{"compound": "W4CrFePtCu", "space_group": "P4/nmm", "method": "DFT-r2SCAN", "volume per atom [Å3/atom]": 15}
{"compound": "tetragonal strontium copper nitride (SrCuN)", "space_group": "#123", "system": "spin-paired calculation", "method": "DFT-r2SCAN", "volume per atom [Å3/atom]": 18, "experiment": "SrCuN (Pnma): volume 17.92 Å³/atom (diffraction)"}
{"compound": "triclinic indium oxide (In₃O₅)", "space_group": "#1", "method": "DFT-r2SCAN", "volume per atom [Å3/atom]": 13}
{"compound": "tetragonal LaAl₂ intermetallic", "space_group": "#131", "method": "DFT-r2SCAN", "volume per atom [Å3/atom]": 26}
{"compound": "orthorhombic lead oxide (Pb₅O₄)", "space_group": "#59", "method": "r²SCAN+rVV10", "volume per atom [Å3/atom]": 21}
{"compound": "Hg2SiOF6", "space_group": "Fd-3m", "method": "DFT-r2SCAN", "volume per atom [Å3/atom]": 12}
{"compound": "cubic barium niobium molybdenum oxide (Ba₂NbMoO₆)", "space_group": "#221", "method": "DFT-r2SCAN", "volume per atom [Å3/atom]": 14}
{"compound": "ZnIn2SiN4", "space_group": "P21", "method": "DFT-r2SCAN", "volume per atom [Å3/atom]": 13}
{"compound": "hexagonal zirconium tin sulfide (Zr₂SnS₆)", "space_group": "#194", "method": "r²SCAN+rVV10", "volume per atom [Å3/atom]": 23}
{"compound": "trigonal yttrium iron nickel germanide (YFeNi₂Ge₂)", "space_group": "#164", "method": "DFT-r2SCAN", "volume per atom [Å3/atom]": 15}
{"compound": "orthorhombic strontium nickel nitride (SrNiN)", "space_group": "#62", "method": "DFT-PBEsol", "volume per atom [Å3/atom]": 17}
{"compound": "orthorhombic YGe₃N₃", "space_group": "#20", "method": "DFT-r2SCAN", "volume per atom [Å3/atom]": 16}
{"compound": "Al12O17", "space_group": "P63/mmc", "method": "DFT-HSE06", "volume per atom [Å3/atom]": 11}
{"compound": "monoclinic copper magnesium vanadium oxide (Cu₂Mg₅V₂O₁₂)", "space_group": "#12", "method": "DFT-HSE06", "volume per atom [Å3/atom]": 10}
{"compound": "MnTcO3", "space_group": "Pnma", "method": "r²SCAN+U", "volume per atom [Å3/atom]": 11}
{"compound": "rhombohedral Ca₃Ru intermetallic", "space_group": "#166", "method": "DFT-r2SCAN", "volume per atom [Å3/atom]": 38}
{"compound": "triclinic vanadium tungsten sulfide (VWS₈)", "space_group": "#1", "method": "r²SCAN+D4", "volume per atom [Å3/atom]": 23}
{"compound": "triclinic thallium titanium oxide (Tl₄TiO₄)", "space_group": "#2", "method": "DFT-r2SCAN", "volume per atom [Å3/atom]": 21}
{"compound": "tetragonal TiVPt₂ intermetallic", "space_group": "#139", "method": "DFT-r2SCAN", "volume per atom [Å3/atom]": 15}
{"compound": "tetragonal Tc₂FeAl intermetallic", "space_group": "#123", "method": "DFT-r2SCAN", "volume per atom [Å3/atom]": 13}
{"compound": "rhombohedral Cs₈AuTl₃In₈ intermetallic", "space_group": "#167", "method": "r²SCAN+rVV10", "volume per atom [Å3/atom]": 43}
{"compound": "AlPO4", "space_group": "Cmmm", "method": "DFT-r2SCAN", "volume per atom [Å3/atom]": 8, "experiment": "AlPO4 (P3221): volume 12.88 Å³/atom (298 K, diffraction)"}
{"compound": "WMo", "space_group": "Cmmm", "method": "DFT-r2SCAN", "volume per atom [Å3/atom]": 16}
{"compound": "TiMnRuAl", "space_group": "F-43m", "method": "r²SCAN+rVV10", "volume per atom [Å3/atom]": 14}
{"compound": "triclinic Zn₃O₂S", "space_group": "#1", "method": "r²SCAN+rVV10", "volume per atom [Å3/atom]": 14}
{"compound": "monoclinic zinc phosphide (ZnP₄)", "space_group": "#14", "method": "LAK", "volume per atom [Å3/atom]": 19}
{"compound": "Mg4HfN4", "space_group": "Pbam", "method": "DFT-r2SCAN", "volume per atom [Å3/atom]": 12}
{"compound": "monoclinic TeO₂", "space_group": "#11", "method": "r²SCAN+D4", "volume per atom [Å3/atom]": 16, "experiment": "TeO2 (P41212): volume 14.70 Å³/atom (diffraction)"}
{"compound": "Na2Cd3S6", "space_group": "C2", "method": "r²SCAN+rVV10", "volume per atom [Å3/atom]": 23}
{"compound": "cubic ZrTcZn₄ intermetallic", "space_group": "#216", "method": "DFT-r2SCAN", "volume per atom [Å3/atom]": 15}
{"compound": "hexagonal calcium tungsten indium arsenide (Ca₃WInAs₅)", "space_group": "#176", "method": "DFT-r2SCAN", "volume per atom [Å3/atom]": 25}
{"compound": "orthorhombic strontium phosphide (Sr₃P₂)", "space_group": "#62", "system": "spin-paired calculation", "method": "DFT-r2SCAN", "volume per atom [Å3/atom]": 30}